Simulation summary

- hafnium zirconium titanium oxide (Hf2ZrTiO8) in Amm2, orthorhombic: r²SCANh calculated smallest direct gap 4.100 eV
- ruthenium cobalt nickel silicide (RuCoNiSi6) in P3m1, trigonal, (0001) in-plane biaxial strain of +0.75%: LDA (remark: doubtful) energy relative to the unstrained cell 1.310 meV/atom, mean in-plane stress, positive in tension 2.422 GPa
- intermetallic AuCoSn2 in P3m1, trigonal: PET-OMat-S (machine-learned potential) volume 20.1 Å³ per atom
- aluminum vanadium oxide (AlV2O4) in Fd-3m, cubic: LAK net moment 0.71 μB per atom
- Li2SbNbO6 in R3: PBE density 5.028 g/cm³, mean distance to the nearest neighbour 1.977 Å, lattice constant a 5.185 Å, lattice constant c 13.81 Å, mean distance from the Sb site to its 6 nearest neighbours 2.007 Å
- MnHg2Te3 in Cm, +3% shear strain between [010] and [001]: optB86b-vdW+U largest spin moment on one atom 4.415 μB
- titanium tantalum niobium carbide (TiTa3NbC5) in R3m, rhombohedral, ε_[0001] = -1%, uniaxial: PBEsol mean transverse strain 0.262 %
- Al3As2Sb in P3m1, +1% biaxial strain in the (0001) plane: PBE0@PBE calculated smallest direct gap 1.637 eV
- Hf4ZrC2N3 in Imm2, orthorhombic, (001) in-plane biaxial strain of +0.5%: PBE volume 12.3 Å³ per atom
- Ge5Si in P-3m1, -3% biaxial strain in the (0001) plane: r²SCANh calculated smallest direct gap 1.057 eV
- manganese cadmium telluride (MnCdTe2) in R3m, rhombohedral, collinear AFM, moments changing sign from one (0001) plane to the next: PBEsol largest spin moment on one atom 4.231 μB, energy relative to the ferromagnetic start -19.08 meV per Mn atom
- WTiTe4, sheet: PBE density of states within about 0.2 eV of the Fermi level 0.709 states/eV per atom
- Ge2SbGaS5 in P3m1, trigonal: LDA volume 19.4 Å³ per atom
- Ge3As4 in I-43d, +1.6% biaxial strain in the (001) plane: PBEsol calculated band gap 0.00 eV
- Cu2Ti3TeP6O24 in R3, rhombohedral, (0001) in-plane biaxial strain of -3%: PET-MAD-S 1.6+D3(BJ) (machine-learned potential) energy relative to the unstrained cell 9.061 meV/atom, mean in-plane stress, positive in tension -3.473 GPa
- B2 CuPd in Pm-3m: PBEsol density 10.87 g/cm³, mean distance to the nearest neighbour 2.564 Å, lattice constant a 2.961 Å, mean distance from the Pd site to its 8 nearest neighbours 2.564 Å [measured: a = 2.988 Å]